Computed values

trigonal Li2Pd(OH)6(0001) [P-3, #147] / r²SCAN+rVV10 / surface energy σ: 0.38 J/m2
orthorhombic Mg2NbN3 [Imm2, #44] / r2SCAN / density ρ: 4.82 g/cm³ / ΔE vs. competing phases: 22 meV/atom / cohesive energy (E_coh): 5.26 eV per atom
trigonal Th5IrGa3P3 [P3m1, #156] / r2SCAN / density ρ: 9.59 g/cm³ / ΔE vs. competing phases: 63 meV/atom / cohesive energy (E_coh): 5.86 eV per atom / total DOS at the Fermi energy: 0.52 per eV per atom
monoclinic CuHgO2 [C2/m, #12] / r²SCAN+U / density ρ: 8.87 g/cm³ / ΔE vs. competing phases: 30 meV/atom
Ti5W3In2 [P4/mmm] / r2SCAN / maximum local magnetic moment: 0.48 μB / net magnetization: 0.00 T / abs(P(EF)): 0.00 % / energy advantage of parallel spin alignment over the best alternative arrangement: -4 meV per magnetic atom
FeInWO6 [P312] / r²SCAN+U (remark: with a gain too small to trust) / twist rate of the spin spiral: 492 ° per nm / spin-spiral period: 7 Å / deviation from collinearity of the nearest mutually rotated spins in the spin spiral: 67 degrees
trigonal MgZr(BO3)2 [P312, #149] / r2SCAN / density ρ: 3.84 g/cm³ / ΔE vs. competing phases: 56 meV/atom / cohesive energy (E_coh): 6.68 eV per atom
orthorhombic CrVF7 [C222_1, #20] / r²SCAN+U+rVV10 / total magnetic moment per atom: 0.00 Bohr magnetons per atom
monoclinic MgFe4V2O12 [Cm, #8] / r²SCAN+U / density ρ: 3.92 g/cm³ / ΔE vs. competing phases: 113 meV/atom
cubic C [Fd-3m, #227] / r2SCAN / volume: 5.6 Å^3/atom [measured: volume 5.67 Å³/atom (303 K, diffraction)]
monoclinic K5Ti6Te12(110) [Cm, #8] / r²SCAN+rVV10 / surface energy σ: 0.40 J/m2
FeV(BO3)2 [R32] / spin-polarised G₀W₀@HSE06 (with PBEsol+U's spin-orbit coupling added) / conduction band edge spin splitting (HSE06+G0W0 with SOC): 0.00 eV / Eg (HSE06+G0W0+SOC): 3.24 eV / onset of unoccupied d states measured from EC (G0W0+SOC, HSE06 starting point): 0.00 eV
orthorhombic Ba3P2F4 [C222_1, #20] / HSE06 / computed band gap: 1.32 eV
MgZn3Se4 [I-42m], (103) surface / r2SCAN / surface energy σ: 0.57 J/m2
tetragonal Co3TiS5 [I-4, #82] / r²SCAN+rVV10 (remark: the magnetic order is undecided) / maximum local magnetic moment: 2.11 μB / net magnetization: 0.00 T / abs(P(EF)): 0.00 %
rhombohedral ZrFe2Cu [R3m, #160] / r2SCAN / density ρ: 7.74 g/cm³ / ΔE vs. competing phases: 69 meV/atom / cohesive energy (E_coh): 4.83 eV per atom / total DOS at the Fermi energy: 0.55 per eV per atom
monoclinic InTiF4 [P2_1, #4] / r²SCAN+U (remark: the magnetic order is undecided) / total magnetic moment per atom: 0.17 Bohr magnetons per atom
monoclinic Sr5PtC2S2 [Cm, #8] / r2SCAN / formation energy from the elements: -1.18 eV per atom
tetragonal La2TiAu4O2 [I4/mmm, #139] / r2SCAN / volume: 18.5 Å^3/atom
orthorhombic NbMoSn2 [Pmma, #51] / r2SCAN / formation energy from the elements: 0.00 eV per atom
monoclinic FePtInO5 [Cm, #8] / r²SCAN+U / formation energy from the elements: -1.41 eV per atom
monoclinic MgCr3S4 [C2/c, #15] / r2SCAN / volume: 16.9 Å^3/atom
tetragonal CaAl2Te4 [P4/nbm, #125] / HSE06 / computed direct band gap: 2.03 eV
rhombohedral Cu3NiO6 [R-3, #148] / r²SCAN+U / volume: 9.7 Å^3/atom